Computed values

Formula & Space group & experiment & Theory & Remark & ΔEf [eV per atom] \\
\hline
C2H6Zn & P2_1/c & - & DFT-LDA & doubtful: it includes the strain energy of another functional's geometry & -0.14 \\
D022 Pt3V & - & formation enthalpy = -110 kJ/mol (direct synthesis calorimetry at 1473 K) & optPBE-vdW & - & -0.45 \\
C7Si2Ti2W3 & R3m & - & PET-OMat-S (machine-learned potential) & - & 0.16 \\
Hf4Mo3 & C2/m & - & PET-OMat-S (machine-learned potential) & - & -0.03 \\
BiNdTe & P4/nmm & - & PET-OMat-S (machine-learned potential) & - & -1.09 \\
BaO6PbTa2 & P4/mmm & - & optB86b-vdW & doubtful: it includes the strain energy of another functional's geometry & -2.71 \\
AgIn6Sn & P4/mmm & - & GGA-PBEsol & - & 0.03 \\
AgCaMgSr & Cm & - & GGA-PBEsol & - & -0.15 \\
CrS2 & Fmm2 & - & rev-vdW-DF2 & - & -0.83 \\
AgAu2CuIn2 & P3m1 & - & HSE06 hybrid DFT & doubtful: it includes the strain energy of another functional's geometry & -0.06 \\
TiPtAu7 & Imm2 & - & SG4 & doubtful: it relaxed to a cell whose proportions differ from the given one's by over 8% & -0.14 \\
Al2As3In2N & P3m1 & - & GGA-PBEsol & - & -0.09 \\
F6NbTi & Fm-3m & - & SCAN & doubtful: it includes the strain energy of another functional's geometry & -3.22 \\
Ag3Co3CuIr & P-4m2 & - & LAK & doubtful: it includes the strain energy of another functional's geometry & 0.46 \\
TaNiPd & Pmmn & - & HSE06 hybrid DFT & doubtful: it includes the strain energy of another functional's geometry & -0.44 \\
MgS3TeZn3 & R3m & - & GGA-PBEsol & - & -0.73 \\